When InMg2Y3 (P-3m1) is calculated with PBEsol, the calculated energy gap is 0.00 eV.

When ordered AlSb0.25As0.75 (P-43m) is calculated with revTPSS, the ΔE_f is -0.33 eV/atom.

We ran HSE06 on Mg3N2 (R-3c) and found that its calculated energy gap is 2.35 eV. When Mg3N2 (anti-bixbyite, Ia-3) is measured, the band gap is 2.8 eV.

When Na4BaBi2 (R-3m) is calculated with PBEsol (remark: without LO-TO splitting), the highest optical phonon frequency at Γ is 185 1/cm.

We ran PBEsol on GeO4Zr (Cmmm) (+0.8% biaxial strain in the (010) plane) and found that its average volume per atom is 11.3 Å³ per atom. Experiment gives unstrained GeO4Zr (I41/a) a volume of 10.41 Å³/atom (diffraction).

We ran vdW-DF-cx on Pt3S (Cmcm) and found that its density of electronic states g(E) within roughly 0.2 eV on either side of the Fermi level is 0.654 states/eV per atom.

We ran EAM (force field) on Ag4Pd4Pt (I4/mmm) and found that its average volume per atom is 15.6 Å³ per atom.

We ran LDA on Li7O6Ta (R3) (-2.4% biaxial strain in the (0001) plane) and found that its energy relative to the unstrained structure is 6.462 meV/atom and its mean in-plane stress σ_∥ (positive = tensile) is -5.007 GPa.

We ran PBEsol on Al4As6BIn (P3m1) and found that its average volume per atom is 22.2 Å³ per atom.

We ran PBEsol on Hf2TiC2 (R-3m) and found that its density is 10.49 g cm⁻³, its average distance from each atom to its closest neighbor is 2.205 angstrom, its cell parameter a is 3.192 angstrom, its unit-cell parameter c is 23.08 angstrom and its average nearest-neighbor distance at the 6-coordinate Ti site is 2.222 angstrom.

When Cs3Rb2CuSb2 (R-3m) (+1.5% shear strain between [0001] and [11-20]) is calculated with r2SCAN (remark: without LO-TO splitting), the highest optical phonon frequency at Γ is 231 1/cm.

When Co4MgZr (F-43m) is calculated with EAM (force field), the polycrystalline P-wave velocity is 5.863 km s⁻¹, the transverse elastic wave velocity in the polycrystal is 2.938 km s⁻¹ and the Debye temperature from elastic constants is 406.3 K.

When Ba4Ge3O12Sn (P1) is calculated with r²SCAN+D3(BJ)-ATM (remark: doubtful: it includes the strain energy of another functional's geometry), the ΔE_f is -2.45 eV/atom.

When Hg3MgSSe3 (Pm) is calculated with r2SCAN, the density is 6.693 g cm⁻³, the average distance from each atom to its closest neighbor is 2.582 angstrom, the cell parameter a is 7.002 angstrom, the unit-cell edge length b is 4.284 angstrom, the unit-cell parameter c is 7.403 angstrom and the β (conventional cell) is 90.17 degrees.

When Ca3In2Mg3 (P-62m) is calculated with PBEsol, the bulk modulus B is 32 GPa.

We ran r2SCAN on Ba3O4Zn (Cmmm) and found that its average volume per atom is 19.3 Å³ per atom.